First-principles data

cubic NaBa₂NpO₆ (Fm3̄m) / DFT-r2SCAN / volume 16 Å³ per atom
monoclinic Cu₂Nb₃S₆ (Cm) / DFT-PBE / volume 18 Å³ per atom
LiFeCr2O7 (C2) / r2SCAN+U / volume 11 Å³ per atom
monoclinic Sr₂PbCu₂O₅ (Cm) / DFT-r2SCAN / volume 14 Å³ per atom
monoclinic barium carbonate (P2₁/m) / DFT-PBE / volume 17 Å³ per atom; vs experiment: BaCO3 (Pnma): volume = 15.23 Å³/atom (diffraction)
orthorhombic NaAg₄GaO₄ (C222₁) / DFT-r2SCAN / volume 15 Å³ per atom
monoclinic AgP₂O₆ (P2/m) / DFT-r2SCAN / volume 16 Å³ per atom
UO2 (Fm-3m) / DFT-HSE06 / volume 14 Å³ per atom; vs experiment: volume = 13.63 Å³/atom (diffraction)
tetragonal VFeCo₂ (P4/mmm) / DFT-r2SCAN / volume 12 Å³ per atom
cubic K₂HfIrO₆ (Fm3̄m) / DFT-r2SCAN / volume 13 Å³ per atom
hexagonal CaZnPb (P6₃mc) / DFT-r2SCAN / volume 25 Å³ per atom
monoclinic ZnPt(CN)₃ (C2/m) / DFT-r2SCAN / volume 16 Å³ per atom
tetragonal RbAuI₂ (I4̄2m) / r2SCAN+rVV10 / volume 40 Å³ per atom
hexagonal CsScI₃ (P6₃/mmc) / r2SCAN+rVV10 / volume 40 Å³ per atom
trigonal Li₃Mn₄Fe₂Al₃ (P3̄m1) / DFT-r2SCAN / volume 14 Å³ per atom
Hf2NiIr5 (P4/mmm) / DFT-r2SCAN / volume 15 Å³ per atom
orthorhombic ZnSiTe₃ (C222) / vdW-DF3-opt2 / volume 31 Å³ per atom
BaBiO2I (C2/m) / r2SCAN+rVV10 / volume 25 Å³ per atom; vs experiment: BaBiO2I (Cmcm): volume = 24.69 Å³/atom (diffraction)
tetragonal BaRh₂Be₂ (I4/mmm) / DFT-r2SCAN / volume 17 Å³ per atom
Cr3O4(OH)2 (Cm) / r2SCAN+U / volume 9 Å³ per atom
joegoldsteinite (manganese thiochromite) / r2SCAN+rVV10 / volume 18 Å³ per atom; vs experiment: volume = 18.45 Å³/atom (diffraction)
LiReSn4 (I4/mcm) / DFT-r2SCAN / volume 21 Å³ per atom
rhombohedral K₂PdI₃Br₃ (R3m) / DFT-r2SCAN / volume 35 Å³ per atom
monoclinic Cs₂Tl₂IrO₄ (C2/m) / r2SCAN+rVV10 / volume 22 Å³ per atom